Computed values

manganese cobalt germanide MnCoGe (P-62m, no. 189) by DFT-LDA => net magnetization 1.2 μB/atom [expt.: MnCoGe (Pnma): saturation moment per atom = 1.387 μB (polycrystal, 5 K, SQUID magnetometry)]
LaTi2FeO6 (R3) by LDA+U => net magnetization 0.3 μB/atom
Fe-Ir compound FeIr3 (P6_3/mmc, no. 194), on the lattice of WIr3 by DFT-LDA => net magnetization 0.7 μB/atom
B20 manganese monosilicide, +1.5% uniaxial strain along [001] by r²SCAN => net magnetization 1.0 μB/atom [expt.: unstrained MnSi (P213): saturation moment per atom = 0.2 μB (magnetization measurement)]
silver manganese tin sulfide Ag2MnSnS4 (I-4, no. 82) by mBEEF => net magnetization 0.0 μB/atom
gadolinium platinum germanide GdPt3Ge (P4mm, no. 99) by DFT-LDA => net magnetization 1.4 μB/atom
palladium iron boride PdFe5B2 (Immm, no. 71) by HISS (remark: doubtful: it relaxed to a cell whose proportions differ from the given one's by over 8%) => net magnetization 1.8 μB/atom
CrAsSe4 (C2/m), spins 120° spiral by DFT-LDA => net magnetization 0.0 μB/atom
Fe-Co-Pt compound FeCo3Pt (P2_1/m, no. 11), +0.75% biaxial strain in the (001) plane by HISS (remark: doubtful: the cells may be in different spin or electronic states, so their differences needn't come from the stated change) => net magnetization 1.9 μB/atom
cadmium chromium titanium oxide CdCr2TiO6 (R3, no. 146) by WC => net magnetization 0.6 μB/atom
Mn-Fe-Co-Ni compound Mn2FeCoNi2 (P3m1, no. 156) by LDA+SOC => net magnetization 1.9 μB/atom
Cs2MoI6 (P-3m1), on the lattice of Cs2UI6 by SOGGA11 => net magnetization 0.2 μB/atom
hafnium vanadium zirconium sulfide HfVZr3S10 (P3m1, no. 156) by r2SCAN+D3(BJ) => net magnetization 0.1 μB/atom
CoCuSn (I4mm), at 8 GPa by HSE => net magnetization 0.6 μB/atom
Nb-Co-Zn compound Nb5CoZn4 (P4/mmm, no. 123) by r²SCAN (remark: doubtful) => net magnetization 0.2 μB/atom
nickel vanadium oxide NiVO4 (P2/c, no. 13) by r²SCAN => net magnetization 0.2 μB/atom
Co-Sn compound Co2Sn (P6_3/mmc, no. 194), on the lattice of Co2Ge by DFT-LDA => net magnetization 0.0 μB/atom [expt.: unstrained Co2Sn (P63/mmc): saturation moment per atom = 0.2667 μB (polycrystal, 10 K, magnetometry)]
L12 In3Tm by DFT-LDA => net magnetization 0.3 μB/atom
cobalt (Co) (Im-3m, no. 229) by rSCAN => net magnetization 1.9 μB/atom [expt.: saturation moment per atom = 1.41 μB (bcc)]
strontium calcium nickel oxide Sr3CaNi4O8 (Pm, no. 6) by r²SCAN => net magnetization 0.5 μB/atom
Ti3GeO (Pm-3m) by HSE (remark: doubtful) => net magnetization 0.8 μB/atom
Nb-W-Fe compound Nb3WFe2 (P4/mmm, no. 123), spins alternating (100) planes by vdW-DF-cx => net magnetization 0.0 μB/atom
Fe-Co-Ni compound Fe4CoNi15 (P4/mmm, no. 123), at 3 GPa by r²SCAN => net magnetization 1.3 μB/atom
cobalt aluminum selenide Co3Al2Se6 (R3, no. 146), spins parallel by GGA-PBEsol => net magnetization 0.4 μB/atom